Computed values

rhombohedral SnGe3S2Se2 [R3m] was studied in HSE06, where its calculated E_gap equals 0.59 eV.
fluorite-type SrCl2 [Fm-3m] was studied in HSE06, where its calculated E_gap equals 6.76 eV. Experimentally, it has a band gap of 7.5 eV.
monoclinic Cd5BeS4Se2 [Cm] was studied in HISS, where its calculated E_gap equals 2.52 eV.
Ca4SSe3 [Cmmm] was studied in AM05, where its calculated E_gap equals 2.03 eV.
orthorhombic Ga5ZnHf2 [Cmmm] was studied in HISS+SOC, where its calculated E_gap equals 0.00 eV.
tetragonal AlInSc2N4 [P4mm] was studied in mBJ, where its calculated E_gap equals 1.10 eV.
Within HSE06, tetragonal ordered W2.5Mo0.5Si [P-4m2] (on the lattice of V5MoSi2) is found to have a calculated E_gap of 0.00 eV.
Within TPSS, orthorhombic ordered Cd0.75Zn0.25O [Cmmm] is found to have a calculated E_gap of 0.00 eV. Measurements on Cd0.75Zn0.25O (alloy, Fm-3m) find an optical gap of 2.8 eV.